Calculated properties

| Compound | Symmetry | System | Method | Remark | Result | experiment |
|---|---|---|---|---|---|---|
| Pd2CuIn | P3m1, no. 156 | Li atom occupying a Pd lattice site (next to 3 In and 9 Pd), Li doping level: 5.56% | SOGGA | - | density of states within about 0.4 eV of the Fermi level 0.553 states/eV per atom | - |
| Co7Ni | Fm-3m | Ir substituting for Co (next to 12 Co), 1.79% Ir | r2SCAN+rVV10 | - | density of states within about 0.4 eV of the Fermi level 0.869 states/eV per atom; spin polarisation near the Fermi level -69.77 %; net spin moment of the cell 108 μB; largest spin moment on one atom 1.964 μB | - |
| HfNbSe3Te | Pm, no. 6 | - | HSE06 | - | theoretical band gap 0.0 eV | - |
| TaNb2Ru5 (100) | Pbam, no. 55 | 10.8 Å thick film | LDA | - | density of states within about 0.2 eV of the Fermi level 0.767 states/eV per atom | - |
| TaVFe4 | F-43m, no. 216 | neutral Ta-site vacancy, periodic cell with 24 atoms | r²SCAN | doubtful | density of states within about 0.4 eV of the Fermi level 0.815 states/eV per atom; spin polarisation near the Fermi level -18.65 %; net spin moment of the cell 24.57 μB; largest spin moment on one atom 2.417 μB | - |
| NiCu7Zn4 | P-1, no. 2 | neutral Cu-site vacancy (next to 6 Cu and 6 Zn), relative to the pure elements, supercell of 24 atoms | GGA-PBEsol | - | defect formation energy 0.8 eV | - |
| Ba4As2ClI | P2/m, no. 10 | Br atom occupying a Cl lattice site, substitution level 1/4 | GW (G0W0 from r2SCAN) | - | theoretical widest gap near the Fermi level 1.948 eV; theoretical gap between filled and empty levels 1.948 eV | - |
| La3ZnIn2 (110) | P4/mmm, no. 123 | 8.0 Å thick film | r2SCAN+SOC | - | density of states within about 0.2 eV of the Fermi level 1.178 states/eV per atom | - |
| ScAg8 (110) | I4/mmm, no. 139 | 12.2 Å thick film | r2SCAN+SOC | - | density of states within about 0.2 eV of the Fermi level 0.452 states/eV per atom | - |
| TaVWSi6 (100) | Fmm2, no. 42 | 9.1 Å thick film | r²SCAN | - | density of states within about 0.2 eV of the Fermi level 0.520 states/eV per atom | - |
| Cu4NiSi2S7 | P1 | Zn substituting for Cu (site 2 of 2), 1 in 8 | r²SCAN | - | density of states within about 0.4 eV of the Fermi level 0.168 states/eV per atom; spin polarisation near the Fermi level -59.46 %; net spin moment of the cell 3 μB; largest spin moment on one atom 1.139 μB | - |
| Sc3Zr3MnSb2 | P-62m, no. 189 | neutral Sb-site vacancy, periodic cell with 27 atoms | GGA-PBEsol | doubtful: it relaxed to a cell whose proportions differ from the given one's by over 8% | density of states within about 0.4 eV of the Fermi level 1.186 states/eV per atom; spin polarisation near the Fermi level 1.01 %; net spin moment of the cell 1.943 μB; largest spin moment on one atom 0.591 μB | - |
| InB2P2As | P3m1, no. 156 | - | r²SCAN | - | lattice constant a 3.549 Å; lattice constant c 9.096 Å; density 4.574 g/cm³; mean distance to the nearest neighbour 2.098 Å; shortest distance between two atoms 1.942 Å | - |
| Ta2BSe2 | R-3m | sheet, 3 layers | r2SCAN+D3(BJ) | doubtful | cleavage energy 0.6 J/m² | - |
| RuCoNi2 (10-10) | R-3m, no. 166 | 4.4 Å thick film | optPBE-vdW | - | net moment 0.7 μB per atom | - |
| La2Co3NiSi4 | P-4m2 | neutral Co vacancy (site 3 of 3), 30-atom cell | BEEF-vdW | - | density of states within about 0.4 eV of the Fermi level 0.771 states/eV per atom; spin polarisation near the Fermi level 9.26 %; net spin moment of the cell 5.195 μB; largest spin moment on one atom 0.719 μB | - |
| Fe3Ge | Pm-3m, no. 221 | Ir atom occupying a Ge lattice site, substitution level 1/8 | PBEsol+DMFT | - | largest lasting moment of a d shell in the paramagnet 1.553 μB; largest instantaneous moment of a d shell 2.201 μB | - |
| BaSbAs2 | C2/m, no. 12 | neutral Ba-site vacancy, relative to the pure elements, supercell of 32 atoms | r²SCAN | - | defect formation energy 4.1 eV | - |
| KPrS2 (11-20) | R-3m, no. 166 | 4.1 Å thick film | r²SCAN | - | electron affinity 3.3 eV | - |
| LaSnBi2 | P4/mmm, no. 123 | - | WC | - | density of states within about 0.4 eV of the Fermi level 0.624 states/eV per atom | - |
| Ti2TaSi2 (101) | P4/mbm, no. 127 | 9.0 Å thick film | MS1 | - | density of states within about 0.2 eV of the Fermi level 0.641 states/eV per atom | - |
| Ba2CuGeSi2 | Fmmm, no. 69 | neutral Ge-site vacancy, relative to the pure elements, supercell of 24 atoms | r2SCAN+SOC | doubtful: it includes the strain energy of another functional's geometry | defect formation energy 2.3 eV | - |
| CoNi4Cu3 | P3m1, no. 156 | - | GGA-PBEsol | - | volume 11 Å³ per atom | - |
| Y2Sc4Sn3O2 (101) | I4/mmm, no. 139 | 4.3 Å thick film | HISS | - | work function 3.0 eV | - |
| Ni5GaAs | P4/mmm, no. 123 | - | r²SCAN | - | lattice constant a 3.628 Å; lattice constant c 6.331 Å; density 8.731 g/cm³; mean distance to the nearest neighbour 2.372 Å; mean distance from Ga to its 12 nearest neighbours 2.520 Å | - |
| Mo2VO6 (001) | P4_2/mnm, no. 136 | 16.6 Å thick film | r²SCAN | doubtful: the cell's symmetry or starting geometry may have kept it from a lower structure | distance between the film's outermost nuclei 15.71 Å; shortest distance between two atoms 1.857 Å | - |
| Ba3SnCl2 (001) | Immm, no. 71 | 13.7 Å thick film | PET-OMat-S (machine-learned potential) | - | surface energy 0.1 J/m² | - |
| chalcopyrite cadmium germanium diarsenide | - | - | PET-MAD-S 1.6 (machine-learned potential) | - | bulk modulus 61 GPa | bulk modulus 69.9 GPa (from the measured elastic constants of Hailing et al. 1982) |
| KScSe2 | R-3m | (11-20) surface, 5.9 Å film | HSE06 | - | mean distance to the nearest neighbour 2.771 Å; distance between the film's outermost nuclei 4.840 Å; shortest distance between two atoms 2.535 Å | - |
| Ca3InN3 | P6_3/m, no. 176 | neutral In-site vacancy, periodic cell with 28 atoms | HSE06 | - | theoretical gap between filled and empty levels 0.833 eV; net spin moment of the cell 3 μB; largest spin moment on one atom 0.813 μB | - |
| Ca3Al2Si2 (010) | Immm, no. 71 | 11.1 Å thick film | HSE06 | - | density of states within about 0.2 eV of the Fermi level 0.333 states/eV per atom | - |
| enargite Cu3AsS4 | - | Sb atom occupying a S lattice site (site 2 of 3), substitution level 1/16 | PET-OMAD-S (machine-learned potential) | - | substitution energy 1.4 eV | - |